formula & symmetry & case & lab value & functional & remark & result \\
\hline
Ti-Ru-Cu-Ag compound Ti$_8$Ru$_6$CuAg & Fmm2, no. 42 & - & - & PBEsol & - & DOS within ~0.4 eV of E$_F$ 0.635 states/eV per atom; ΔE$_{mix}$ vs. Fmmm Ti$_4$Ru$_3$Cu and Fmmm Ti$_4$Ru$_3$Ag 0.013 meV atom⁻¹ \\
V9Se8 & P1 & - & - & PBEsol & - & volume per atom 16.2 Å^3/atom \\
LiNbO3-type ReLiO$_3$(11$\bar{2}$0) surface & - & t$_{film}$ = 5.1 Å & - & PBEsol & - & DOS within ~0.2 eV of E$_F$ 0.353 states/eV per atom \\
Ti$_5$Si$_3$ (pentatitanium trisilicide) & I4/mcm, no. 140 & neutral C in an interstitial position ($\mathrm{C_{i}}$), 32-site supercell, μ_Si at the Si-rich limit & - & PET-OMAD-S (machine-learned potential) & - & E$_{form}$ 0.13 eV \\
Ca-Y-Zn compound Ca$_2$YZn$_3$ & P4/mmm, no. 123 & - & - & PET-OMAD-S (machine-learned potential) & - & elastic stiffness c44 34.84 GPa; Poisson's ratio ν$_H$ in the Hill approximation 0.241; longitudinal sound velocity v$_l$ (polycrystalline) 4.273 km/s; polycrystalline shear wave velocity 2.497 km/s; Debye temperature from elastic constants 290.2 K \\
Cd$_5$MgSTe$_5$ & P3m1, no. 156 & neutral Cd on the Te site ($\mathrm{Cd_{Te}}$) (site 1 of 5), 36-atom supercell & - & BEEF-vdW & doubtful: the moment doesn't fit the electron count, so bands are partly filled on this k-mesh & net spin magnetisation per cell 0.666 μ_B; largest atomic spin magnetic moment 0.067 μ_B \\
ilmenite-type zinc metagermanate & - & Cu on the Zn site ($\mathrm{Cu_{Zn}}$), 1 in every 8 substituted & - & SOGGA & doubtful: it includes the strain energy of another functional's geometry & substitution energy 2.45 eV \\
MgRuAs & Pnma & Sn substituting for As, 1 in 8 & - & r2SCAN-L & - & DOS within ~0.4 eV of E$_F$ 0.430 states/eV per atom \\
scandium indium aluminum nitride (Sc$_2$InAlN$_4$) & P4/mmm, no. 123 & - & - & r2SCAN & - & calculated energy gap 1.27 eV \\
Y2PdAg & P4/mmm & neutral Y vacancy, 32-atom cell, from the pure elements & - & SevenNet-0 (machine-learned potential) & - & E$_{form}$ 1.16 eV \\
Fe-Co-Ni compound Fe$_5$Co$_2$Ni & I4/mmm, no. 139 & - & - & PBEsol+DMFT & - & maximum dynamically screened moment of a d shell in the paramagnetic state 2.230 μ_B; largest instantaneous d-shell magnetic moment 2.569 μ_B \\
AlGa$_7$As$_7$Sb & R3m, no. 160 & neutral Al on the As site ($\mathrm{Al_{As}}$) (site 3 of 7), 48-site supercell, all Δμ = 0 relative to the elemental phases & - & r2SCAN+D4 & doubtful: it includes the strain energy of another functional's geometry & E$_{form}$ 3.69 eV \\
MoTe$_2$ (molybdenum(IV) telluride) & P$\bar{6}$m2, no. 187 & 2D form, 2 monolayers & - & r2SCAN+rVV10 & - & mean nearest-neighbour (NN) spacing 2.719 angstrom; distance between the outermost atomic planes 11.44 angstrom; mean spacing of neighbouring layers 7.849 angstrom \\
Mo-Al compound MoAl$_5$ & P6$_3$22, no. 182 & - & a = 4.912, c = 8.86 Å (diffraction) & r2SCAN & - & a 4.873 angstrom; lattice constant c 8.832 angstrom \\
ZrTa2SiC4 & P3m1 & (11-20) surface, 8.4 Å film & - & PBEsol & - & mean nearest-neighbour (NN) spacing 1.981 angstrom; vertical distance between the film's topmost and bottommost nuclei 7.283 angstrom; minimum interatomic distance 1.802 angstrom \\
BiLaO$_2$Se & P2$_1$/m, no. 11 & - & - & HSE12s & - & calculated lowest direct bandgap 3.421 eV; hole effective mass (harmonic mean over directions) 0.909 m_0 \\
Ta3TiC4 & I4/mmm & - & - & r2SCAN & - & volume per atom 10.9 Å^3/atom \\
wadsleyite (Mg2SiO4) & Imma & As substituting for Si, 1 in 4 & - & PBEsol & doubtful: two programs disagree under PBEsol & substitution energy 6.07 eV \\
iron gallium tin germanide (Fe$_4$Ga$_2$SnGe) & I4/mmm, no. 139 & - & - & PBEsol & - & ρ$_{calc}$ 9.321 g/cc; mean nearest-neighbour (NN) spacing 2.481 angstrom; a 4.106 angstrom; lattice constant c 23.43 angstrom; mean interatomic distance between gallium and its 8 nearest neighbouring atoms 2.528 angstrom; mean interatomic distance between tin and its 8 nearest neighbouring atoms 2.572 angstrom \\
MoW$_3$S$_5$Te$_3$ & P3m1, no. 156 & - & - & HSE12s+SOC & - & calculated E$_{LUMO}$ − E$_{HOMO}$ 0.033 eV \\
Pb$_6$SSe$_2$Te$_3$ & P3m1, no. 156 & In on the Pb site ($\mathrm{In_{Pb}}$) (site 1 of 6), 1 in every 18 substituted & - & r2SCAN & - & a 4.468 angstrom; lattice constant c 21.79 angstrom; doped-site bond distance d$_{avg}$, averaged over the 6 nearest neighbours 2.976 angstrom; relative variation of the volume per atom -0.647 % \\
GdNi2 & Fd-3m & neutral Ni vacancy, 24-atom cell & - & PBEsol & - & mean outward displacement of first-shell atoms from the defect site 0.037 angstrom; maximum change in position of a host atom 0.057 angstrom \\
GeTe (germanium(II) telluride) & - & neutral Ge on the Te site ($\mathrm{Ge_{Te}}$) in a sheet, 36-atom supercell & - & WC & - & E$_{vac}$ − E$_F$ 4.57 eV \\
scandium gallium telluride (Sc$_2$GaTe) & Cmcm, no. 63 & (110) facet, t$_{film}$ = 8.0 Å & - & PBEsol & - & E$_{vac}$ − E$_F$ 3.20 eV \\